First-principles data

ordered LaNi₄Si₀.₅Ge₀.₅ (space group Immm)
functional: PBEsol
atomic volume: 14.1 Å³ per atom

Hg8SeTe7 (space group P-42m)
functional: HISS
theoretical direct gap E_g,dir: 0.225 eV

ordered Si₀.₅Ge₀.₅ (space group P-6m2)
functional: PBEsol
remark: without LO-TO splitting
top zone-centre optical mode: 477 1/cm
measured: Si0.5Ge0.5 (diamond-type random alloy, Fd-3m): highest zone-centre phonon = 490 cm⁻¹ (film, 300 K, Raman scattering)

Hf3Zr3AuSn (space group R3)
functional: PET-OMat-S (machine-learned potential)
polycrystalline transverse sound velocity: 2.368 km s⁻¹
Θ_D (elastic): 283.0 K

Li₃ClI₂ (space group Imm2)
functional: HSE12s
theoretical bandgap: 5.19 eV

OsAlO4 (space group P21/c)
functional: HSEsol
magnetization M: 0.17 Bohr magnetons per atom

GaN (space group R3m), (0001) in-plane biaxial strain of +0.8%
functional: LDA
theoretical direct gap E_g,dir: 1.736 eV
measured: unstrained GaN (2H, P63mc): band gap = 3.4 eV

NaAgPtBr₆ (space group P312)
functional: r2SCAN+rVV10
enthalpy of formation: -0.85 eV/atom